Calculations on a neutral Zn vacancy in Hg2ZnSTe2 (space group Imm2) (30-atom cell) with DFT (PBEsol) yield a mean radial shift ⟨Δr⟩ of the defect's first neighbours (negative if inward) of -0.035 Å and a maximum atomic displacement in the host lattice of 0.316 Å.
With PBE+D3(BJ), we obtain for a nanosheet of trigonal zirconium(IV) telluride (space group P-3m1) (2-layer-thick film) an energy of cleavage of 0.60 J m-2.
Calculations on a sheet of orthorhombic PdS2 (space group Pbca) (1 layer) with rev-vdW-DF2 yield a valence band maximum below the vacuum level of 5.78 eV.
In experiments on Ba2BiTaO6 (R-3), the band gap is 3.2 eV (film, 40 nm, optical absorption). With HSE03, we obtain for Ba2BiTaO6 (space group R-3) a computed maximum gap around the Fermi energy of 3.400 eV and a computed energy of the lowest unoccupied state relative to the highest occupied state of 3.400 eV.
Calculations on the (010) surface of orthorhombic GaAl₂As₃ (space group Imm2) (12.2 Å thin film) with DFT-LDA yield a valence band maximum below the vacuum level of 5.33 eV.
With PBE+D3(BJ), we obtain for HfZrVTe6 (space group Cm) a magnetization M of 0.17 μB/atom.
Calculations on the (001) surface of orthorhombic barium monosilicide (space group Cmcm) (8.2 Å thin film) with DFT (PBE) (remark: doubtful: it includes the strain energy of another functional's geometry) yield a surface energy σ of 0.54 J m-2.
Calculations on trigonal Ge₂Al₂S₅ (space group P-3m1) with r2SCAN meta-GGA (remark: doubtful: it includes the strain energy of another functional's geometry) yield a formation energy per atom of -0.70 eV/atom.
Calculations on a sheet of Hf2ReS3Se3 with MACE-MPA-0 (machine-learned potential) (remark: doubtful: the cell and its end members may not have kept one structure) yield a mixing energy relative to isostructural HfSSe and ReSSe sheets of -25.16 meV per atom.
Calculations on a (001)-oriented film of niobium(IV) carbide (t ≈ 11 Å, outermost Nb atoms replaced with Sc) with DFT (PBE) yield a computed band gap of 0.00 eV.
Calculations on Sb substituting for Si (SbSi) in orthorhombic LiSi₂N₃ (space group Cmc2₁) (1 out of 12) with DFT-LDA yield a total spin magnetic moment of the cell of 1 μ_B and a largest atomic spin magnetic moment of 0.231 μ_B.
Calculations on a nanosheet of TiPtSe₃Te with DFT (PBE) (remark: doubtful) yield an E_vac − EF of 4.36 eV.
Calculations on monoclinic Fe₂GeS₂Se (space group Pc) with DFT (PBEsol) yield an average volume per atom of 14.2 Å^3/atom.
Calculations on a neutral vacancy on the Si sublattice (VSi) in tetragonal PbSi₄C₅ (space group I-4) (30-atom supercell, elemental reference states) with DFT (PBE) (remark: doubtful: it includes the strain energy of another functional's geometry) yield an E_form of 7.54 eV.
Experimentally, SiO2 (P42/mnm) has an optical gap of 8.75 eV (single crystal, 290 K, optical absorption threshold). With HSE06@PBE, we obtain for alpha-quartz silicon dioxide (space group P3₂21) a computed minimum direct band gap of 8.093 eV.
With DFT-LDA, we obtain for the (101) surface of tetragonal thallium monoselenide (space group I4/mcm) (5.2 Å thin film) an EA of 4.12 eV.
Calculations on the (110) surface of L10 NiCu (14.0 Å thin film) with EAM (force field) yield a surface energy σ of 2.67 J m-2.
With EAM (force field), we obtain for trigonal NiCuAl₃ (space group P3m1) a K0 of 88 GPa.
Calculations on the (001) surface of strontianite (strontium carbonate) (12.7 Å thin film) with SevenNet-0 (machine-learned potential) yield a surface energy σ of 0.58 J m-2.
With DFT (PBE), we obtain for Ge substituting for Ga (GeGa) (next to 4 Sb) in trigonal Ga₃AsSb₂ (space group P3m1) (1 out of 12) an a-axis lattice constant of 4.307 Å, a lattice constant c of 10.56 Å, an average distance from the dopant site to its 4 nearest neighbors of 2.712 Å and a ΔV_atom/V_atom of 1.111 %.
With PET-OMat-S (machine-learned potential), we obtain for rhombohedral PbSnSSe (space group R3m) an average volume per atom of 27.5 Å^3/atom.
Calculations on Ga substituting for Zn (site 2 of 2) in MgZn5O6 (space group P31m) (1 in 15) with DFT (PBE) yield an a-axis lattice constant of 5.701 Å, a lattice constant c of 5.305 Å, an average distance from the dopant site to its 4 nearest neighbors of 1.908 Å and a ΔV_atom/V_atom of 0.665 %.
Calculations on tetragonal ordered ZnSi₀.₅Ge₀.₅As₂ (space group I-4) with PET-OMAD-S+D3(BJ) (machine-learned potential) yield an isotropic shear modulus μ (Hill approximation) of 40.66 GPa, a polycrystalline Young's modulus (Hill) of 103.1 GPa, a highest Γ-point phonon frequency of the simulation cell of 392.1 cm^-1, a mixing enthalpy with respect to I-42d ZnGeAs₂ and I-42d ZnSiAs₂ of 0.442 meV per atom, a Poisson's ratio (Voigt–Reuss–Hill average) of 0.268 and an isotropic aggregate VP of 4.968 km s⁻¹.
Calculations on monoclinic Pb₃Sn₂S₅ (space group C2/m) with r2SCAN meta-GGA yield an a-axis lattice constant of 13.22 Å, a lattice constant b of 5.911 Å, a lattice constant c of 9.348 Å, a volumetric mass density of 6.550 g/cm3, a mean nearest-neighbor separation of 2.907 Å and a cell angle beta (conventional cell) of 134.9 °.